{"formula": "Sr3Al3Si2VO14", "sg": "P321", "xc": "r²SCAN", "density [g/cm³]": 3.939, "mean distance to the nearest neighbour [Å]": 1.800, "lattice constant a [Å]": 8.160, "lattice constant c [Å]": 4.934, "mean distance from the V site to its 6 nearest neighbours [Å]": 1.881}
{"formula": "ScBiFe2O6", "sg": "R3", "case": "spins alternating (0001) planes", "xc": "GGA-PBEsol", "volume [Å³/atom]": 11.4}
{"formula": "CrPS2", "sg": "C2/m", "xc": "r²SCAN", "mean distance from the P site to its 2 nearest neighbours [Å]": 2.388}
{"formula": "Fe8Li3ZnGe4", "sg": "I4/mmm", "xc": "GAM", "remark": "doubtful", "volume [Å³/atom]": 13.1}
{"formula": "Pd5Cu4", "sg": "I4/mmm", "case": "+1% biaxial strain in the (100) plane", "xc": "PET-MAD-S 1.6 (machine-learned potential)", "energy relative to the unstrained cell [meV/atom]": 1.844, "mean in-plane stress, positive in tension [GPa]": 2.180}
{"formula": "C2H6Cl2SO", "sg": "P21", "case": "at 2 GPa", "xc": "rVV10", "lowest optical phonon at the zone centre (negative if imaginary) [cm⁻¹]": 46.89}
{"formula": "SeS", "sg": "P1", "case": "+3% biaxial strain in the (001) plane", "xc": "rMGGAC", "mean electron effective mass [m_e]": 0.95}
{"formula": "Sr2Co2O5", "sg": "P4/mmm", "xc": "PBEsol+U+SOC", "density of states within about 0.2 eV of the Fermi level [states/eV per atom]": 0.248, "largest spin moment on one atom [μB]": 2.771, "largest orbital moment on one atom, in size [μB]": 0.482, "measured": "SrCoO2.5 (Ima2): ordered moment = 3.12 μB (for Co, give or take 0.13, the larger of two, on the octahedral site, at 10 K, by neutron diffraction, on a powder)"}
{"formula": "In2PdHg2Cl8", "sg": "C2/m", "xc": "r2SCAN+rVV10", "remark": "doubtful", "hole mass (harmonic mean over directions) [m_e]": 1.103}
{"formula": "Y4Bi2Se9", "sg": "P-1", "xc": "MACE-MPA-0+D3(BJ) (machine-learned potential)", "remark": "without LO-TO splitting", "highest zone-center phonon frequency [cm-1]": 208}
{"formula": "LaPd3B", "sg": "Pm-3m", "xc": "r²SCAN", "density of states within about 0.2 eV of the Fermi level [states/eV per atom]": 0.794}
{"formula": "Ti4CN3", "sg": "Cmmm", "case": "+1.6% uniaxial strain along [010]", "xc": "r²SCAN", "lattice constant a [Å]": 6.011, "lattice constant b [Å]": 8.667, "lattice constant c [Å]": 3.002, "density [g/cm³]": 5.212, "mean distance to the nearest neighbour [Å]": 2.123, "shortest distance from Ti to its first shell of neighbours [Å]": 2.118}
{"formula": "CCl3F3Pb", "sg": "C2/m", "xc": "HSE06+D3", "remark": "doubtful", "hole mass (harmonic mean over directions) [m_e]": 3.954}
{"formula": "CaPdBN", "sg": "P4/nmm", "case": "+3% biaxial strain in the (110) plane", "xc": "SevenNet-l3i5 (machine-learned potential)", "energy relative to the unstrained cell [meV/atom]": 15.68, "mean in-plane stress, positive in tension [GPa]": 5.771}
{"formula": "Ca3Ni2O5", "sg": "Cmmm", "xc": "GGA-PBEsol", "volume [Å³/atom]": 11.5}
{"formula": "Pd3TeSe5", "sg": "R3", "xc": "M06-SX", "density of states within about 0.2 eV of the Fermi level [states/eV per atom]": 0.251}